Simulation summary

- HoRhIn (space group P-62m): r2SCAN mass density 10.19 g/cc, decomposition energy (negative if stable) 7 meV atom⁻¹, N(EF) 0.52 per eV per atom
- Hf1 Na1 Te2 (space group R3̄m, #166): r2SCAN mass density 6.87 g/cc, decomposition energy (negative if stable) 9 meV atom⁻¹, N(EF) 0.50 per eV per atom
- BaRh2B2C (space group I4/mmm): PBE magnetic moment 0.0 μB/atom
- Cu1 K2 La1 Nb1 O7 (space group I4mm, #107): r2SCAN maximum on-site magnetic moment 0.14 Bohr magnetons, μ_0M_s 0.01 T, absolute DOS spin polarization at EF 53 %, energy gain of the FM state over the most stable alternative spin configuration 5 meV per magnetic atom
- Cr3 O6 Sn1 (space group R3̄, #148): r2SCAN+U average volume per atom 12 Å^3/atom
- N1 O4 Pm1 (space group Pmmn, #59): rev-vdW-DF2 mass density 5.10 g/cc, decomposition energy (negative if stable) -74 meV atom⁻¹
- Li1 O6 Ti2 V2 (space group C2/m, #12), element: Li: r2SCAN average Li binding energy at interstitial sites 1.08 eV per atom, average lithium insertion voltage 1.08 V, volume expansion upon Li insertion 2.4 %, energy above competing phases after full Li insertion 23 meV atom⁻¹, strain ε_max after filling with Li 2.7 %
- Mn4P2Se (space group Pmmn): r2SCAN average volume per atom 20 Å^3/atom
- CeNiPd8 (space group P4/m): r2SCAN mass density 11.13 g/cc, decomposition energy (negative if stable) 57 meV atom⁻¹, energy of cohesion 4.48 eV per atom, N(EF) 0.54 per eV per atom
- RbMo3Se3 (space group P63/m): r2SCAN decomposition energy (negative if stable) -82 meV atom⁻¹, energy of cohesion 4.45 eV per atom
- F5 Mn1 Rb1 (space group P4/mmm, #123): r2SCAN+U calculated smallest direct gap 2.28 eV
- Cr2 Mn1 S6 Sr1 (space group C2/m, #12): PBE mass density 3.39 g/cc, decomposition energy (negative if stable) -15 meV atom⁻¹, energy of cohesion 4.20 eV per atom
- AgWF8 (space group P21/m): r2SCAN+U mass density 4.95 g/cc, decomposition energy (negative if stable) 62 meV atom⁻¹
- As1 F6 K1 (space group Fm3̄m, #225): PBE magnetic moment 0.0 μB/atom
- CaNi4In (space group F-43m): PBE magnetic moment 0.0 μB/atom
- NiMn2P3O9F3 (space group P212121): r2SCAN+rVV10 mass density 3.62 g/cc, decomposition energy (negative if stable) 37 meV atom⁻¹, energy of cohesion 5.17 eV per atom
- CuNbI6 (space group P2/m): r2SCAN+rVV10 formation energy from the elements -0.4 eV per atom
- GdCuSi (space group P63/mmc): r2SCAN maximum on-site magnetic moment 7.10 Bohr magnetons, μ_0M_s 1.46 T, absolute DOS spin polarization at EF 55 %, energy gain of the FM state over the most stable alternative spin configuration 3 meV per magnetic atom [experiment: GdCuSi (AlB2 type, P6/mmm): saturation moment per atom 2.3 μB]
- Ga1 Mg1 Sc1 (space group Cmcm, #63): r2SCAN calculated E_gap 0.0 eV
- As2 Ba1 Fe1 Ti1 (space group P3m1, #156): r2SCAN (remark: the magnetic order is undecided) maximum on-site magnetic moment 3.02 Bohr magnetons, μ_0M_s 0.20 T, absolute DOS spin polarization at EF 64 %, energy gain of the FM state over the most stable alternative spin configuration 1 meV per magnetic atom
- Cl6 Cu1 In1 Rb2 (space group Fm3̄m, #225): HSEsol calculated smallest direct gap 1.37 eV, mass density 3.71 g/cc, decomposition energy (negative if stable) 16 meV atom⁻¹
- Ca1 Ni2 Sb2 Zr1 (space group I4̄2d, #122): PBE formation energy from the elements -0.7 eV per atom
- KHS (space group P4/nmm): HSE06 calculated E_gap 4.4 eV
- LiCoPO4 (space group Pc): r2SCAN+U maximum on-site magnetic moment 2.53 Bohr magnetons, μ_0M_s 0.00 T, energy gain of the FM state over the most stable alternative spin configuration -3 meV per magnetic atom [experiment: LiCoPO4 (olivine, Pnma): ordered moment 3.35 μB (for Co); LiCoPO4 (olivine, orthorhombic, Pnma): saturation moment per atom 0.5143 μB (along b, pulsed-field magnetization)]
- F4 Na1 Ni1 (space group P2₁/c, #14): r2SCAN+rVV10 (remark: the magnetic order is undecided) maximum on-site magnetic moment 0.90 Bohr magnetons
- RbMn2AsO (space group I4mm): r2SCAN mass density 4.56 g/cc, energy of cohesion 3.60 eV per atom
- ZnSb2Te4 (space group Fd-3m): r2SCAN formation energy from the elements -0.2 eV per atom
- Li1 Lu1 Mg1 Se3 (space group R3m, #160): r2SCAN+rVV10 formation energy from the elements -1.7 eV per atom
- Br6 Cs2 Te1 (space group P3̄m1, #164): r2SCAN+rVV10 formation energy from the elements -1.2 eV per atom
- Lu3O4Cl (space group R-3m): PBE formation energy from the elements -3.2 eV per atom
- Al1 Na5 O4 (space group C2/c, #15): PBE mass density 2.48 g/cc, decomposition energy (negative if stable) 21 meV atom⁻¹, energy of cohesion 3.90 eV per atom
- Li9 Mn4 O16 Ti3 (space group R3, #146): r2SCAN magnetic moment 0.5 μB/atom